Computed values

RuF2Cl2 [Cmmm, #65], on the lattice of RuF2Br2 | PBEsol | total magnetic moment per atom 0.4 μB per atom
VP2S6 [R3] | r2SCAN+D3(BJ) | total magnetic moment per atom 0.1 μB per atom
Sc2TiInO6 [R3, #146], at 2 GPa | PBEsol | total magnetic moment per atom 0.1 μB per atom
C18H19Br2FeN6O3S2 [Cc] | RS-DDH | total magnetic moment per atom 0.1 μB per atom
Ce2CN2O2 [P-3m1, #164], on the lattice of Sm2CN2O2 | HSE06 | total magnetic moment per atom 0.3 μB per atom
Co2CuIn2 [I4/mmm, #139], +2.4% uniaxial strain along [100] | vdW-DF2 | total magnetic moment per atom 0.6 μB per atom
Co2NiAl [P4/mmm, #123] | HSE06 (remark: doubtful: it relaxed to a cell whose proportions differ from the given one's by over 8%) | total magnetic moment per atom 0.8 μB per atom
HfZrTiVS8 [P2/m, #10] | LDA | total magnetic moment per atom 0.1 μB per atom
CaFeIrGe2 [I-4m2, #119], -0.75% biaxial strain in the (100) plane | HISS | total magnetic moment per atom 0.7 μB per atom
CoNi [Pmma, #51], at 20 GPa | PBEsol | total magnetic moment per atom 1.1 μB per atom; vs experiment: Co0.5Ni0.5 (alloy, Fm-3m) at ambient pressure: saturation moment per atom 1.14 μB
Ti2Co3Ni2Al3 [P4mm, #99], on the lattice of Ti2Ru3Ni2Al3 | r2SCAN | total magnetic moment per atom 0.3 μB per atom
MoNbSeTe3 [P3m1, #156] | PBEsol+SOC | total magnetic moment per atom 0.0 μB per atom
BiNi2GaO6 [R3, #146], -3.6% biaxial strain in the (11-20) plane, other dimensions held | r2SCAN | total magnetic moment per atom 0.2 μB per atom
YInMn2O7 [Imma] | r2SCAN+rVV10 | total magnetic moment per atom 0.5 μB per atom
Li3Dy [Fm-3m, #225] | PBEsol | total magnetic moment per atom 1.2 μB per atom
CoPd3 [R-3m, #166], at 5 GPa | HSE06 | total magnetic moment per atom 0.7 μB per atom; vs experiment: CoPd3 (alloy, Fm-3m) at ambient pressure: saturation moment per atom 0.85 μB (magnetic induction)
Sr3MnBi2O9 [P-3m1, #164] | HSEsol | total magnetic moment per atom 0.2 μB per atom
CuAl2-type iron digermanide | PBEsol+SOC | total magnetic moment per atom 0.4 μB per atom
α-nickel(II) molybdate, +1.6% biaxial strain in the (100) plane | r2SCAN+rVV10 | total magnetic moment per atom 0.3 μB per atom
OsNiF6 [R-3, #148] | TPSS | total magnetic moment per atom 0.5 μB per atom
Pt3PdCo4 [P4mm] | PBEsol | total magnetic moment per atom 1.1 μB per atom
VSnS2Se2 [Pm], +4.5% biaxial strain in the (100) plane | LDA | total magnetic moment per atom 0.1 μB per atom
CrAuSe4 [P2/m, #10], spins up-up-down | PBEsol | total magnetic moment per atom 0.2 μB per atom
Li2GaMnSe4 [P2/m], spins alternating (100) planes | PBEsol | total magnetic moment per atom 0.0 μB per atom